When trigonal SnSiC2 (space group P3m1, no. 156) (P3m1 site ordering, fraction of unlike pairs = 25%) is calculated with HSE06@PBE, the calculated band gap is 2.0 eV. When ScNaF4 (space group R-3m) (+0.8% uniaxial strain along [0001]) is calculated with PET-MAD-S 1.6 (machine-learned potential), the E_strained − E_unstrained is 0.192 meV per atom and the σ (uniaxial, tension positive) is 0.625 GPa. When cubic NiCuAl (space group F-43m, no. 216) is calculated with EAM (force field), the lowest optical-branch frequency at the BZ center (negative for an imaginary mode) is 191.5 1/cm. When trigonal MgZn2O3 (space group P3m1, no. 156) ((0001) in-plane biaxial strain of +3%, no out-of-plane cell relaxation) is calculated with HSE06@PBE, the calculated band gap is 2.8 eV. In the lab, MgZn2O3 (alloy, P63mc) shows a band gap of 3.99 eV (film, optical transmission).